Simulation summary

* trigonal InNaGeF6 (space group P312, no. 149): PBEsol volume 16.9 Å³ per atom
* orthorhombic AlAg (space group Cmme, no. 67): r2SCAN resistivity at 300 K 9.7 μΩ cm
* rhombohedral ordered Mg0.4Cd0.6Se0.6Te0.4 (space group R3m, no. 160), uniaxial strain ε = -1.2% along [0001]: HSE06 (remark: without LO-TO splitting) top optical phonon 317 cm⁻¹
* rock-salt NaBr (space group Fm-3m, no. 225), pressurized to 3 GPa: LDA volume 22.2 Å³ per atom [experiment: NaBr (Fm-3m) at ambient pressure: volume 26.64 Å³/atom (diffraction)]
* trigonal SiO2 (space group P-3m1, no. 164): r²SCAN+D3(BJ) theoretical smallest direct gap 7.583 eV [experiment: SiO2 (P42/mnm): optical gap 8.75 eV (single crystal, 290 K, optical absorption threshold)]
* tetragonal ordered Hg0.5Zn0.5SnAs2 (space group I-4, no. 82), lattice fixed to that of HgZnSn2Sb4: HSEsol theoretical band gap 0.00 eV
* monoclinic SnY2S4 (space group C2/m, no. 12): LDA lowest optical phonon at the zone centre (negative if imaginary) 50.10 cm⁻¹
* monoclinic ordered ZrTa0.5Nb0.5O4F (space group P2, no. 3), under biaxial strain of +0.75% in the (001) plane: HSE06 theoretical smallest direct gap 4.926 eV, energy relative to the unstrained cell 1.456 meV/atom, mean in-plane stress, positive in tension 2.330 GPa